First-principles data

With vdW-DF3-opt2, we obtain for D03 Fe3Ga an enthalpy of formation of -0.09 eV per atom.

When NaF (Fm-3m) is measured, the bulk modulus is 48.5 GPa. With AFQMC, under hydrostatic pressure, we obtain for rock-salt NaF [Fm-3m] (on the r2SCAN structure) (remark: in a supercell of 8 atoms, carried to the infinite crystal by the RPA) a bulk modulus B of 57 GPa.

When SmS (Fm-3m) is measured, the band gap is 0.2 eV. Calculations on rock-salt SmS [Fm-3m] (explicit 4f valence electrons) with r2SCAN0 yield a calculated energy gap of 0.89 eV.

With optB86b-vdW, we obtain for NH4Cl phase III a polycrystalline shear modulus G of 15.3 GPa, a Young's modulus of a randomly oriented polycrystal of 38.7 GPa, a polycrystalline Poisson's ratio ν of 0.262, an elastic modulus C11 of 47.8 GPa, an elastic modulus C12 of 16.8 GPa and an elastic modulus C13 of 16.8 GPa.

Experimentally, Cs2AgBiBr6 (Fm-3m) has a Young's modulus of 22.6 GPa, a C11 of 44.52 GPa (single crystal, inelastic X-ray scattering) and a C12 of 17.63 GPa (single crystal, inelastic X-ray scattering). Calculations on Cs2AgBiBr6 [Fm-3m] with BLYP yield a polycrystalline shear modulus G of 5.10 GPa, a Young's modulus of a randomly oriented polycrystal of 13.9 GPa, a polycrystalline Poisson's ratio ν of 0.359, an elastic modulus C11 of 21.9 GPa, an elastic modulus C12 of 13.6 GPa and an elastic modulus C13 of 13.6 GPa.

Experimentally, SrO (Fm-3m) has a zone-centre TO phonon of 227 cm⁻¹. Calculations on B1 SrO with r2SCAN+D3 yield a long-wavelength transverse optical (TO) phonon frequency of 221 cm-1.

Experimentally, Mo3Si (Pm-3n) has a Young's modulus of 295 GPa (A15) and a C11 of 505 GPa (single crystal, nanoindentation). Calculations on Cr3Si-type Mo3Si with B3LYP yield a polycrystalline shear modulus G of 126 GPa, a Young's modulus of a randomly oriented polycrystal of 324 GPa, a polycrystalline Poisson's ratio ν of 0.286, an elastic modulus C11 of 466 GPa, an elastic modulus C12 of 146 GPa and an elastic modulus C13 of 146 GPa.

Experimentally, ZnSnP2 (I-42d) has a = 5.65, c = 11.3 Å (chalcopyrite, 298 K). Calculations on ordered chalcopyrite ZnSnP2 with HSEsol yield a lattice constant a of 5.618 Å and a c-axis lattice parameter of 11.243 Å.

As measured, Ti4O7 (P-1) has a formation enthalpy of -3404.5 kJ/mol (single crystal, 298.15 K, 3rd law equilibria). With r2SCAN+U, we obtain for Magnéli phase Ti4O7 an enthalpy of formation of -3.24 eV per atom.

In the lab, MnFe2O4 (Fd-3m) shows a = 8.499 Å (jacobsite, spinel, 298 K, X-ray diffraction). Calculations on spinel MnFe2O4 [Fd-3m] with PBE0 yield a lattice constant a of 8.508 Å.

In experiments on BiTeCl (P63mc), the formation enthalpy is -165 kJ/mol (give or take 0.023, at 298 K, from vapour pressures). Calculations on BiTeCl [P63mc] with HSE06, corrected for spin-orbit coupling yield an enthalpy of formation of -0.55 eV per atom.

Calculations on ZnCr2O4 [Fd-3m] with DFT (PBE) yield an elastic modulus C33 of 250 GPa, an elastic modulus C44 of 73.3 GPa and an elastic modulus C66 of 73.3 GPa.